Calculated properties

With DFT-PBE, we obtain for ferroselite (iron diselenide) a spin moment of Fe of 0.00 μB. Calculations on jamesonite (FePb₄Sb₆S₁₄) with r2SCANh yield a spin moment of Fe of 3.46 μB. With DFT (LDA), we obtain for pyrite FeS2 (Pa-3) a spin moment of Fe of 0.00 μB. Calculations on triclinic FeGeO₆H₆ (P1) with optB86b-vdW yield a spin moment of Fe of 3.41 μB. Measurements on FePt (P4/mmm) find an ordered moment of 2.8 μB (for Fe, by neutron diffraction, on a bulk sample). With vdW-DF3-opt2, we obtain for fct iron platinum a spin moment of Fe of 2.92 μB and a spin moment of Pt of 0.00 μB. In experiments on HoFeO3 (Pnma), the ordered moment is 4.6 μB (for Fe, neutron diffraction). With HSEsol, we obtain for HoFeO3 (Pnma) (remark: 4f moments left out) a spin moment of Fe of 3.94 μB. In experiments on Fe2CuS3 (Pnma), the ordered moment is 3.2 μB (orthorhombic cubanite, single crystal, for Fe, neutron diffraction). Calculations on cubanite (Fe₂CuS₃) (Pnma) with DFT-PBEsol (remark: it relaxed far from the starting structure) yield a spin moment of Fe of 0.99 μB. Measurements on CuFeS2 (I-42d) find an ordered moment of 3.85 μB (chalcopyrite, tetragonal, for Fe, powder neutron diffraction). Calculations on chalcopyrite copper iron sulfide with DFT-r2SCAN yield a spin moment of Fe of 3.37 μB. In experiments on FePd3 (Pm-3m), the ordered moment is 2.86 μB (Cu3Au type, for Fe) and the ordered moment is 0.51 μB (powder, for Pd, 300 K, neutron diffraction with magnetization). With DFT (LDA), we obtain for L12 FePd3 (Pm-3m) a spin moment of Fe of 3.17 μB and a spin moment of Pd of 0.35 μB. Calculations on LuFe2O4 (R-3m) with optB88-vdW yield a spin moment of Fe of 3.34 μB. Calculations on berthierite (FeSb₂S₄) with optB88-vdW yield a spin moment of Fe of 0.00 μB. Calculations on terbium iron garnet (Tb₃Fe₅O₁₂) with rVV10 (remark: 4f moments left out) yield a spin moment of Fe of 3.50 μB. With DFT-r2SCAN, we obtain for FeCaSi₂O₆ hedenbergite a spin moment of Fe of 3.43 μB. With optB88-vdW, we obtain for ε-iron monosilicide a spin moment of Fe of 0.00 μB. Experiment gives Mo3Fe2O8 (P63mc) an ordered moment of 4.6 μB (for Fe, 4.2 K, neutron powder diffraction). With vdW-DF-cx, we obtain for kamiokite (Mo₃Fe₂O₈) a spin moment of Fe of 3.27 μB and a spin moment of Mo of 0.07 μB. With RPBE, we obtain for cubic GaMnFe₂ (Fm3̄m) a spin moment of Fe of 0.00 μB and a spin moment of Mn of 2.41 μB.